We ran PBE on pyrite-type CdSe2 [Pa-3] (biaxially strained by -1% in the (001) plane) and found that its hole conductivity effective mass (directional harmonic mean) is 0.397 m0.

When cubic Cd3Y [Fm-3m] (pressurized to 3 GPa) is calculated with PET-OMat-S (machine-learned potential), the volume per atom is 22 Å3/atom. In experiments on Cd3Y (Fm-3m) at ambient pressure, the volume is 25.45 Å³/atom (diffraction).

When Ba2ZrSnO6 [P4/mmm] (at 12 GPa) is calculated with CHGNet 0.3.0 (machine-learned potential), the volume per atom is 14 Å3/atom.

When monoclinic AlGa3N4 [Pm] is calculated with r²SCAN, the calculated electronic band gap is 3.0 eV. Experiment gives Al0.25Ga0.75N (alloy) an optical gap of 4.2 eV (film, nanostructure, 10 K, approximate absorption edge, waveguide layer in GaN quantum dot heterostructure, photoluminescence excitation).

When Pb2Zn3S4Se [Imm2] is calculated with LAK, the volume per atom is 26 Å3/atom.

When monoclinic Ni2BiScO6 [C2] is calculated with r²SCAN, the net spin moment is 0.0 μ_B/atom.

When monoclinic La5N4Sb [C2/m] (biaxially strained by -1% in the (010) plane) is calculated with PBEsol, the density of states within about 0.2 eV of the Fermi energy is 0.185 states/eV per atom, the ΔE vs. the undeformed cell is 1.552 meV/atom and the half-trace of the in-plane stress tensor (compression negative) is -0.979 GPa.

We ran HSE06@PBE on zinc-blende BP [F-43m] (-3% strain along [110], no Poisson relaxation) and found that its calculated minimum direct band gap is 3.832 eV. When BP (F-43m) is measured, the smallest direct gap is 4.25 eV (film, photo- and electroreflectance).

When orthorhombic ZrNiTlF7 [Cmcm] is calculated with r²SCAN, the net spin moment is 0.2 μ_B/atom.

When orthorhombic Zr2VCN2 [Immm] is calculated with PET-OMat-S (machine-learned potential), the E_form is -1.2 eV per atom.

When triclinic MnCuO2 [P-1] (pressurized to 10 GPa) is calculated with LDA+U, the net spin moment is 0.0 μ_B/atom.

When CuAu-ordered InGaSb2 [P-4m2] is calculated with r²SCAN (remark: without LO-TO splitting), the top zone-centre optical mode is 200 cm^-1.

We ran LDA on trigonal NiCo2Si6 [P-3m1] and found that its volume per atom is 12 Å3/atom.

We ran PBEsol on tetragonal CuMg4Se5 [I4/mmm] and found that its volume per atom is 19 Å3/atom.

We ran r²SCAN on orthorhombic VTaO5 [Cmmm] (pressurized to 1.5 GPa) (remark: doubtful: the gap is so narrow that the bands may be crossed or inverted) and found that its calculated electronic band gap is 0.0 eV.

When a sheet of HfSn3S8 is calculated with LDA, the valence band maximum below the vacuum level is 6.7 eV.